Simulation summary

With r2SCAN+rVV10, we obtain for KAcSiTe4 (P2_1, No. 4) a m_h* along the heaviest direction of 8.29 m₀, an energy separation between the highest and second-highest valence bands at the VBM k-point of 0.25 eV, a minimum CB to CB+1 separation ΔE_min around the CBM of 0.17 eV and a smallest energy separation to the next band among states near the valence band maximum of 0.13 eV.

As measured, MgIn2S4 (spinel, Fd-3m) has a density of 4.132 g/cm³ (X-ray density). With r²SCAN, we obtain for MgIn2S4 (I-4, No. 82) a density ρ of 3.55 g cm⁻³, an E_hull (compound itself excluded from the hull) of 40 meV atom⁻¹ and a cohesive energy (E_coh) of 3.62 eV per atom.

With PBEsol, we obtain for TiPt5Si (P4/mmm, No. 123) a calculated band gap E_g of 0.0 eV.

Calculations on LiAu(OH)2 (Pccm, No. 49) with r2SCAN+D4 yield a frequency of the softest optical mode at the Brillouin-zone center of 43 cm⁻¹ and a highest Γ-point phonon frequency including LO–TO splitting of 3746 cm⁻¹.

Calculations on K2HgTiO4 (Amm2, No. 38) with r²SCAN yield a static k value of 15.

Calculations on Pb2SBr2 (R-3m) with r2SCAN+rVV10 with independent particles and r2SCAN+rVV10's gap yield an independent-particle electronic dielectric constant of 7.37 and a variation of the optical absorption onset with polarisation of 0.53 eV.

In experiments on CaAuGa (Pnma), the volume is 21.31 Å³/atom (diffraction). With r²SCAN, we obtain for CaAuGa (Pnma, No. 62) an average volume per atom of 21 Å³ per atom.

With HSE06, we obtain for BaCu2Te2 (Pnma, No. 62) a calculated band gap E_g of 1.3 eV.

Calculations on RaIrSb (P2_13, No. 198) with anisotropic Eliashberg theory in PBEsol yield a T_c (aniso. Eliashberg) of 0.0 K.

With r2SCAN with independent particles and HSE06's gap, we obtain for Cd3(SeO3)2(SeO4) (P2_1, No. 4) an independent-particle electronic dielectric constant of 3.48, a V-number of 36.5, a variation of the optical absorption onset with polarisation of 0.18 eV and an α(589 nm) of 0.00 per μm.

Calculations on LaAuSb2 (P4/nmm, No. 129) with r²SCAN yield a Drude plasma frequency calculated with r2SCAN of 4.52 eV, a line resistivity at 8 nm linewidth and 300 K (square cross-section, r2SCAN) of 57.9 μΩ·cm, a r2SCAN electron-phonon resistivity at 77 K in the Ziman approximation of 10.36 μΩ·cm, a temperature coefficient of the phonon-limited resistivity at 300 K in r2SCAN of 0.34 % per K, a Drude relaxation time at 300 K (r2SCAN) of 5.2 fs and a resistivity anisotropy ρ_max/ρ_min (r2SCAN) of 8.2.

In the lab, CsBF4 (Pnma) shows a formation enthalpy of -1887.8 kJ/mol (298 K). With r²SCAN, we obtain for CsBF4 (F-43m, No. 216) a formation enthalpy of -3.2 eV per atom.

Measurements on GaPO4 (trigonal, P3121) find a formation enthalpy of -1413 kJ/mol. With r2SCAN+rVV10, we obtain for low-cristobalite GaPO4 a formation enthalpy of -2.3 eV per atom.

Calculations on HfSb (P2_13, No. 198) with linear response in PBEsol yield a dimensionless e-ph coupling constant of 0.27.

Calculations on KRh2Sb2 (I4/mmm) with r²SCAN yield a line resistivity at 8 nm linewidth and 300 K (square cross-section, r2SCAN) of 44.7 μΩ·cm.

Calculations on Tl2CaS2 (P-3m1, No. 164) with a fit to the RPA's screening (on r2SCAN's bands) yield a screening parameter μ of 1.18 Å⁻¹.